formula, space group, functional, calculated band gap E_g [eV], experimental value
La5YAl6, Immm, DFT-r2SCAN, 0.0, -
PuTiO₅, "C2/m, No. 12", DFT-HSE06, 2.5, -
AgSnSiSe₄, "I4̄, No. 82", r2SCAN+rVV10, 0.0, -
NaLiMn(CO₃)(PO₄), "P2₁, No. 4", DFT-HSE06, 2.7, -
CuMnCr₂O₆, "R3, No. 146", DFT-HSE06, 1.9, -
BiSb3Te6, R-3m, GW (G₀W₀@r2SCAN), 0.6, "BiSb3Te6 (alloy, R-3m): band gap 0.17 eV (FTIR absorption edge)"
BaYFe₄O₇, "P2₁, No. 4", DFT-HSE06, 2.3, -
SrCaSn(PO₄)₂, "P2₁/m, No. 11", DFT-HSE06, 5.6, -
Sc₄FeBi, "C2/c, No. 15", DFT-r2SCAN, 0.0, -
La2GeTe, R3m, r2SCAN+rVV10, 0.1, -
CsNa₃PbO₄, "P1̄, No. 2", DFT-HSE06, 3.0, -
K2Ca3Si3O10, C2/c, DFT-HSE06, 6.7, -
Sr₂Pd₆CuSi, "C2/m, No. 12", DFT-r2SCAN, 0.0, -
Cd(OH)F, P212121, DFT-HSE06, 3.8, -
Ba₂Pt₂Ge, "C2/c, No. 15", DFT-HSE06, 0.0, -
Sc₅TiZn₆, "Cmmm, No. 65", DFT-r2SCAN, 0.0, -